DFT results

Compound	Space group	Theory	Remark	Result	experiment
δ-Sb$_2$Te	-	r2SCAN+D3(BJ)	without LO-TO splitting	highest optical phonon frequency at Γ 176 1/cm	Sb2Te (P-3m1): highest zone-centre phonon 162 cm⁻¹ (film, Raman at room temperature)
Ir$_2$CuZn	C2/m	HSE06	-	lowest zone-center optical phonon frequency (negative if imaginary) 94.72 1/cm	-